Calculated properties

CaCdCs₂I₆ (space group P-3m1, trigonal) by r2SCAN+D4 -> mean atomic volume 44 A^3/atom
(11-20) Mg₂Pb₃S₃Se₂ surface (space group R-3m, rhombohedral), d_slab = 8.0 Å by HSE06 -> nearest-neighbor distance averaged over all atoms 2.589 Å, z_max − z_min of the slab's atomic positions 6.917 Å, separation of the closest pair of atoms 2.435 Å
FeTi2Si2 (space group C2/m), (010) surface, 3.7 Å film by PET-OMat-S (machine-learned potential) -> γ_surf 2.2 J/m2
Bi₄Pt₂Rh (space group C2/m, monoclinic) by r2SCAN+D3(BJ)-ATM -> N(E) within ~0.2 eV of E_F 0.469 states/eV per atom
Ga₅In₂P₇ (space group Cm, monoclinic), hafnium replacing indium (Hf(In)) (site 2 of 2), sublattice concentration 1/4 by r²SCAN (remark: doubtful: the moment doesn't fit the electron count, so bands are partly filled on this k-mesh) -> net spin magnetic moment per cell 0.835 Bohr magnetons, largest single-site spin moment (m_max) 0.276 Bohr magnetons
double perovskite Ca₂O₆SbSc, tin replacing antimony (Sn(Sb)), sublattice concentration 1/4 by PBEsol -> net spin magnetic moment per cell 1 Bohr magnetons, largest single-site spin moment (m_max) 0.095 Bohr magnetons
Se₃Sn₂Sr, slab cut parallel to the (010) plane, thickness ≈ 11 Å, indices referred to the ordered cell, S substituted for the outermost Se by PBEsol -> nearest-neighbor distance averaged over all atoms 2.788 Å, geometric thickness (center to center of the outermost atoms) 8.976 Å, d_NN between a substituted site and the rest of the film 2.720 Å
Mg6AuBi2 (space group P-62m) by r²SCAN -> lattice parameter a 7.635 Å, lattice constant c 4.163 Å, mass per unit volume 6.011 g/cm^3, nearest-neighbor distance averaged over all atoms 2.818 Å, separation of the closest pair of atoms 2.753 Å
Bi₂GeTe₄ (space group R-3m, rhombohedral) by HISS -> calculated largest gap near E_F 1.147 eV, calculated energy of the lowest unoccupied state relative to the highest occupied state 1.147 eV; vs measured: band gap = 0.2 eV
(110) Ir₈V surface (space group I4/mmm, tetragonal), d_slab = 11.4 Å by HSEsol -> calculated band gap 0.0 eV
C₃MoSiTi (space group P3m1, trigonal), neutral carbon on the molybdenum site (C(Mo)) (site 1 of 2), 48-atom simulation cell, with respect to the elemental phases by WC (remark: doubtful: it includes the strain energy of another functional's geometry) -> formation enthalpy 1.5 eV
OSZr (space group P6₃mc, hexagonal) by r2SCAN+D3(BJ) -> calculated band gap 1.9 eV
NiPd₅ (space group C2/m, monoclinic) by SevenNet-0 (machine-learned potential) -> Hill-averaged shear modulus G_H 48.79 GPa, VRH-averaged elastic modulus E 134.3 GPa, Poisson's ratio (Voigt–Reuss–Hill average) 0.376, polycrystalline longitudinal sound velocity 4.715 km/s, polycrystalline shear wave velocity 2.100 km/s, Debye temperature derived from elastic moduli 287.5 K
(10-10) Al₃CoSc₂ surface (space group P6₃/mmc, hexagonal), d_slab = 4.5 Å by PBEsol -> N(E) within ~0.2 eV of E_F 1.139 states/eV per atom
Al₄Ba₇Ge₉ (space group Fmm2, orthorhombic), mercury replacing aluminum (Hg(Al)) (4-fold site), sublattice concentration 1/8 by HSE06 -> N(E) within ~0.4 eV of E_F 0.262 states/eV per atom
RhCu4Al5, (110) film, about 9 Å thick ({310} on the underlying cubic axes), with Co for the outermost Cu by PBEsol -> N(E) within ~0.2 eV of E_F 0.479 states/eV per atom, spin polarization near E_F -0.73 %
(11-20) Cl₆Mn₂Pb surface (space group P-31m, trigonal), d_slab = 6.4 Å by r2SCAN+rVV10 -> E_vac − E_CBM 3.5 eV
HfWSi (space group Pnma), Ni substituting for W, 1 in 8 by r²SCAN -> N(E) within ~0.4 eV of E_F 0.393 states/eV per atom
In6Ga2N5As3 (space group P3m1) by r2SCAN+D3(BJ) -> N(E) within ~0.4 eV of E_F 0.096 states/eV per atom
NaLi3Be4Sb4 (space group I4mm) by PET-OMAD-S (machine-learned potential) -> mean atomic volume 18 A^3/atom
Zr4Co7Ge3Si3 (space group R3m), neutral Co-on-Zr antisite (13-fold site), 34-atom cell by r²SCAN -> average nearest-neighbor outward relaxation at the defect site -0.046 Å, maximum atomic displacement in the host lattice 0.158 Å
(11-20) LaScSe₂ surface (space group R-3m, rhombohedral), d_slab = 4.0 Å by LDA (remark: doubtful: it includes the strain energy of another functional's geometry) -> γ_surf 1.0 J/m2
ClCsHORb (space group Cm, monoclinic) by r²SCAN -> electron band mass 0.44 m_e
(010) BiGaSe₃ surface (space group P2₁/m, monoclinic), d_slab = 11.7 Å by LDA -> calculated minimum direct band gap 1.208 eV